Calculated properties

Q: What does DFT (r2SCAN) give for TaZn2Al (P4/mmm)?
A: The shear modulus of elasticity is 95 GPa and the Young's modulus E is 234 GPa.

Task: estimate the DFT (r2SCAN) result for YB$_2$C$_2$ (I4/mcm, #140).
Answer: mass per unit volume 4.37 g/cm³, energy relative to competing phases 13 meV/atom, E$_{coh}$ per atom 6.86 eV atom⁻¹ and DOS at the Fermi level 0.15 per eV per atom

Task: estimate the DD-r²SCANH with spin-orbit coupling result for LiCu$_3$Re$_6$Te$_3$S$_8$ (R-3c, #167).
Answer: DD-r²SCANH direct–fundamental gap difference E$_g$,dir − E$_g$ 0.02 eV

Task: estimate the r²SCAN+U result for NiTi$_2$O$_5$ (C2/c, #15).
Answer: magnetic moment per atom 0.00 μB per atom

Task: estimate the AMSET without the carriers' screening of phonons (r²SCAN's bands fitted to HSE06's, with spin-orbit coupling) result for BiIrSe$_3$ (Pnma, #62) (temperature: 600, bands: hse06, carriers: electrons, doping: 19).
Answer: thermoelectric power from AMSET for 10¹⁹ electrons/cm³ at 600 K -406 uV/K, maximum n-type power factor at 600 K (AMSET) 16.1 μW/(cm K²), maximum n-type power factor along the best axis at 600 K (AMSET) 24.9 μW/(cm K²), AMSET peak σS² along the most favourable axis divided by σS² along the least favourable axis at equal n-type doping and 600 K 18.3 and peak n-type ZT at 600 K with an assumed lattice thermal conductivity 0.64

Q: What does hybrid DFT (HSE06) give for Ca2ZnSiTe (P63/mmc)?
A: The atomic volume is 25.5 Å³ per atom.

Task: estimate the DFT (r2SCAN) result for CaGaO(BO3) (Ccc2).
Answer: enthalpy of formation -2.71 eV atom⁻¹

Q: What does DFT (r2SCAN) give for Na$_2$Ca$_2$N (R-3m, #166)?
A: The shear modulus of elasticity is 9 GPa and the Young's modulus E is 23 GPa.

Q: What does DFT (r2SCAN) give for a (010)-oriented Sc$_4$ZrAu$_5$ surface (C2/m, #12)?
A: The E$_{surf}$ is 1.26 J/m^2.

Q: What does DFT (r2SCAN) give for MoRe$_3$O$_8$ (P2, #3) (remark: the magnetic order is undecided)?
A: The magnetic moment per atom is 0.04 μB per atom.

Q: What does r²SCAN+rVV10 give for GeTe$_3$ (P4/mmm, #123)?
A: The magnetic moment per atom is 0.00 μB per atom.

Q: What does r²SCAN+rVV10 give for a (211)-oriented Cs$_2$MgHgBr$_6$ surface (Fm-3m, #225)?
A: The E$_{surf}$ is 0.24 J/m^2.

Q: What does r²SCAN+rVV10 give for TlCuHfTe$_3$ (P2$_1$/m, #11) (temperature: 300)?
A: The lattice thermal conductivity κ$_L$ in the c direction at room temperature from the phonon BTE with the r2SCAN functional is 0.47 W/m-K.

Q: What does hybrid DFT (HSE06) give for LaSmO$_2$Te (I4mm, #107) (remark: 4f moments left out)?
A: The magnetic moment per atom is 0.00 μB per atom.

Q: What does DFT (r2SCAN) give for NaSrCa$_2$Nb$_4$O$_{12}$ (Pmmn, #59)?
A: The polarization-dependent reflectance difference (633 nm) is 42 points, the mean interband contribution to Im ε between 800 and 2500 nm is 0.6, the volume-normalized absorption cross-section of a small spherical particle in water, averaged over λ = 700–1350 nm is 49.0 μm² per μm³ and the volume-normalized absorption cross-section of a small spherical particle in water, averaged over λ = 400–700 nm is 2.9 μm² per μm³.

Q: What does r²SCAN+rVV10 with independent particles and HSE06's gap give for RbKZrTe$_3$ (C2/m, #12)?
A: The difference in optical absorption threshold between polarizations is 0.06 eV, the ion-clamped dielectric constant within the independent-particle approximation (IPA) is 7.23, the maximum theoretical power conversion efficiency (PCE) of a solar absorber layer 500 nm thick is 19.7 % and the α(589 nm) is 14.51 per μm.

Task: estimate the DFT (r2SCAN) result for CsSr$_2$LaNi$_8$P$_8$ (P4mm, #99).
Answer: current spin polarisation (positive for majority spin) 0.00 %, lowest Drude plasma frequency in any crystal direction 0.60 eV, largest principal value of the plasma frequency tensor 4.95 eV, bulk resistivity times mean free path, ρ$_{0λ}$ 13.6 10⁻¹⁶ Ω m², ρλ figure of merit along the optimum axis 9.2 10⁻¹⁶ Ω m² and ρλ along the worst axis 431.2 10⁻¹⁶ Ω m²

Q: What does HSEsol give for β-magnesium hydride (Pa-3, #205)?
A: The atomic volume is 9.0 Å³ per atom.
In experiments on MgH2 (P42/mnm), the volume is 10.27 Å³/atom (diffraction).

Q: What does DFT (r2SCAN) give for Al$_2$Sn$_2$O$_7$ (Fd-3m, #227)?
A: The shear modulus of elasticity is 93 GPa and the Young's modulus E is 245 GPa.

Task: estimate the DFT (r2SCAN) result for Na6BeO4 (P63mc).
Answer: enthalpy of formation -1.66 eV atom⁻¹

Q: What does r²SCAN+D4 give for Ge$_2$Bi$_2$Po$_3$Te$_2$ (P-3m1, #164)?
A: The magnetic moment per atom is 0.00 μB per atom.

Q: What does DFT (r2SCAN) give for MgRhIrS$_4$ (Imma, #74)?
A: The mass per unit volume is 5.72 g/cm³, the energy relative to competing phases is 37 meV/atom and the E$_{coh}$ per atom is 4.58 eV atom⁻¹.

Task: estimate the DFT (r2SCAN) result for a (11-20)-oriented La$_4$Sn$_3$GeO$_{14}$ surface (R-3m, #166).
Answer: E$_{surf}$ 1.81 J/m^2

Task: estimate the r²SCAN+rVV10 result for CsHgGaSe$_3$ (C2/c, #15).
Answer: atomic volume 30.8 Å³ per atom

Task: estimate the Boltzmann equation in r²SCAN result for Cs2NaP3O9 (R3) (temperature: 300).
Answer: average relative linewidth ⟨Γ/ω⟩ at room temperature from the r2SCAN phonon Boltzmann equation 12.20 %

Task: estimate the DFT (r2SCAN) result for BeSiS3 (P-42m).
Answer: a-axis lattice thermal conductivity at room temperature (r2SCAN, phonon BTE) 11.88 W/m-K, κ$_L$ along b at room temperature (r2SCAN, phonon BTE) 11.88 W/m-K, lattice thermal conductivity κ$_L$ in the c direction at room temperature from the phonon BTE with the r2SCAN functional 13.15 W/m-K, MFP below which phonons contribute 50% of κ$_{lat}$ at room temperature (r²SCAN, BTE) 74.5 nm, κ$_L$ (avg., isotopically pure, 300 K, r2SCAN-BTE) 12.54 W/m-K and four-phonon scattering rate of heat-carrying phonons normalized to their total rate at room temperature (Boltzmann equation, r2SCAN functional) 7.9 %

Q: What does r²SCAN+rVV10 give for Al$_3$AsSe$_3$ (R3m, #160) (temperature: 300)?
A: The lattice thermal conductivity κ$_L$ in the c direction at room temperature from the phonon BTE with the r2SCAN functional is 16.26 W/m-K.

Q: What does DFT (r2SCAN) give for InNbO$_3$ (P1, #1) (spin-restricted)?
A: The atomic volume is 15.1 Å³ per atom.

Task: estimate the HSE06 with spin-orbit coupling result for ordered InSe$_{0.5}$S$_{0.5}$ (R3m, #160) (donors: 5, acceptors: 5, bias: 0.3).
Answer: computed E$_g$^dir − E$_g$ 0.00 eV and conduction-band density of states mass m$_d$* on the n-type side 0.19 m0

Q: What does r²SCAN+rVV10 give for K2ReN3 (Cmcm)?
A: The enthalpy of formation is -0.45 eV atom⁻¹.

Task: estimate the DFT (r2SCAN) result for Ti$_2$B$_2$C (R-3m, #166).
Answer: ρ(300 K) for 8 nm × 8 nm wire (r2SCAN, SOC-corrected where applicable) 35.9 μΩ·cm, r2SCAN Drude scattering time τ of electrons at room temperature, including any SOC correction 42.5 fs, phonon contribution to the resistivity at 77 K from Ziman's formula with the r2SCAN functional and any spin-orbit coupling (SOC) correction 0.24 μΩ·cm, ω$_p$ (r2SCAN + SOC correction, if any) 3.68 eV, phonon-limited TCR at room temperature (r2SCAN, including any SOC correction) 0.553 % per K and r2SCAN electrical resistivity anisotropy ratio (max/min, including any SOC correction) 1.01

Q: What does Boltzmann equation in PET-MAD, on a structure that the potential relaxed and DFT didn't give for CaPt$_3$O$_6$ (Cmmm, #65) (temperature: 300)?
A: The orientationally averaged κ$_{ph}$ at room temperature from the BTE with MLIP force constants is 44.67 W/m-K, the largest eigenvalue of the κ$_l$ tensor at room temperature (MLIP + BTE) is 53.92 W/m-K, the lattice thermal conductivity along the least conductive direction at room temperature (BTE, machine-learned potential) is 34.29 W/m-K, the lattice thermal conductivity anisotropy ratio κ$_{max}$/κ$_{min}$ at room temperature (BTE, machine-learned potential) is 1.57, the average lattice thermal conductivity without isotope scattering at room temperature from the Boltzmann transport equation with a machine-learned interatomic potential is 45.30 W/m-K and the average phonon broadening relative to mode frequency at room temperature from the BTE with a machine-learning force field is 0.62 %.